Simulation summary

In2NAs [P3m1] / r²SCAN / density of states within about 0.2 eV of the Fermi energy 0.228 states/eV per atom
Ba6Ni5O15 [R32] / r²SCAN / cell parameter a 9.929 Å / length of lattice vector c 12.74 Å / crystallographic density Dx 6.218 g/cm3 / mean nearest-neighbour distance 2.037 Å / shortest Ni nearest-neighbour distance 1.836 Å / longest Ni bond length in the first coordination shell 2.150 Å [experimental value: a = 9.889, c = 12.867 Å]
Sn2Au5Cu5 [P2], at 2.5 GPa / HSEsol / atomic volume 15.2 A^3/atom
ScSi [Pnma] / r²SCAN / formation enthalpy -0.88 eV per atom
Al2GaIn2BAs6 [P1], ordered P1 structure with 60% unlike-atom pairs / PET-OMAD-S+D3(BJ) (machine-learned potential) / formation enthalpy -0.11 eV per atom
Al4ZnAs4Se [R3m] / SG4 (remark: without LO-TO splitting) / top zone-centre optical mode 382 1/cm
α-YSF / HSE / theoretical band-gap energy 2.16 eV
C5H8Te3 [C2/c], at 6 GPa / r2SCAN+D3(BJ) / harmonic mean of the directional hole effective masses 0.300 m0
L21 AlCu2Ti / GAM / density of states within about 0.2 eV of the Fermi energy 0.452 states/eV per atom / Fermi-surface average of vF 4.634 10⁵ m/s
L12 FeNi3 [Pm-3m], ε_biax = +1.5% in the (111) plane / r²SCAN / atomic volume 11.1 A^3/atom [experimental value: unstrained FeNi3 (Pm-3m): volume 11.14 Å³/atom (diffraction)]
ordered Ta0.5Nb0.5C [P-6m2], at 20 GPa / HSE / density of states within about 0.2 eV of the Fermi energy 0.265 states/eV per atom / Fermi-surface average of vF 7.207 10⁵ m/s
Cu2FeSiS4 [Pmn21], spins parallel / WC / magnetic moment 0.50 Bohr magnetons per atom